DFT results

Measurements on ScB2 (P6/mmm) find a = 3.148, c = 3.515 Å (295 K, quoted from earlier work) and a density of 3.65 g/cm³. We ran GGA-PBEsol on AlB2-type ScB2 and found that its lattice constant a is 3.126 Å, its lattice constant c is 3.484 Å, its density is 3.749 g/cm³ and its mean distance to the nearest neighbour is 2.039 Å.
When AlSb (zincblende, F-43m) at ambient pressure is measured, the smallest direct gap is 2.39 eV (at zone centre, extrapolated to 0 K). We ran PBE0 on cubic AlSb (at 0.5 GPa) and found that its theoretical smallest direct gap is 3.166 eV.
When clausthalite (PbSe) ((001) biaxial strain, ε = +1.5%) is calculated with GGA-PBEsol, the lowest optical phonon at the zone centre (negative if imaginary) is 22.24 cm⁻¹.
Experiment gives Sr2N (R-3m) a bulk modulus of 33 GPa (synchrotron powder XRD in a diamond-anvil cell at room temperature). We ran PET-OMAD-S (machine-learned potential) on rhombohedral Sr2N [R-3m] and found that its bulk modulus is 15 GPa.